Formula, Space group, System, Method, Result, experiment
brucite Mg(OH)2, P-3m1, -, r²SCAN+rVV10, bulk modulus 61 GPa, bulk modulus = 42 GPa (quasi-hydrostatic compression)
In4Sn intermetallic, I4/m, -, r²SCAN+rVV10, plasma frequency along a 9.98 eV; plasma frequency along b 9.98 eV; plasma frequency along c 9.08 eV; highest plasma frequency of any direction 9.98 eV, -
CsCuO(O2), P2_1/c, (121) slab, r²SCAN+U, surface energy 0.2 J/m2, -
GaHfTe (gallium hafnium telluride), P4/nmm, -, r²SCAN+D4, formation energy -0.6 eV/atom, -
CdGa2GeN4, Pmn2_1, -, hybrid DFT (HSE06), calculated band gap 2.7 eV, -
Hg5CdS6, Cm, -, hybrid DFT (HSE06), formation energy -0.3 eV/atom, -
Se6S2, Fddd, -, DFT (r2SCAN), formation energy 0.0 eV/atom, -
hexagonal YAlO3, P63/mmc, -, DFT (r2SCAN), net magnetic moment 0.0 μB/atom, -
Hf3Zr2C2 (hafnium zirconium carbide), Cm, -, DFT (r2SCAN), root-mean-square Fermi velocity 2.20 10⁵ m/s; plasma frequency along a 2.02 eV; plasma frequency along b 2.08 eV; plasma frequency along c 0.83 eV; ratio of the middle to the lowest plasma frequency 2.5, -
TaO(PO4), Cc, -, DFT (r2SCAN), density 5.45 g/cm³; energy above competing phases 20 meV/atom; cohesive energy 6.44 eV/atom, -
Cr5C4N, Amm2, -, DFT (r2SCAN), density 6.60 g/cm³; energy above competing phases 97 meV/atom; cohesive energy 5.35 eV/atom; states at Fermi level 0.24 per eV per atom, -
CaPt3O6 (calcium platinum oxide), Cmmm, temperature: 300, DFT (r2SCAN), lattice thermal conductivity in its best direction at 300 K by the Boltzmann equation in r2SCAN 50.15 W/(m K); mean lattice thermal conductivity with one isotope of each element at 300 K by the Boltzmann equation in r2SCAN 43.21 W/(m K); share of the heat-carrying phonons' scattering that is by four-phonon collisions at 300 K by the Boltzmann equation in r2SCAN 4.7 %; free path beyond which half of the heat is carried at 300 K by the Boltzmann equation in r2SCAN 165.9 nm; lattice thermal conductivity along a at 300 K by the Boltzmann equation in r2SCAN 42.27 W/(m K); lattice thermal conductivity along b at 300 K by the Boltzmann equation in r2SCAN 35.44 W/(m K), -
Mg7Si2Bi2, Fd-3m, -, DFT (r2SCAN), density 3.83 g/cm³; energy above competing phases 87 meV/atom; cohesive energy 2.52 eV/atom, -
Au7InGa3Rh3O14, P-3, -, DFT (r2SCAN), formation energy -1.0 eV/atom, -
NaMg2AlSe4, Pmn21, (100) surface, DFT (r2SCAN), surface energy 0.5 J/m2, -
ordered InAs0.2P0.8, I-4, -, r²SCAN+rVV10, net magnetic moment 0.0 μB/atom, -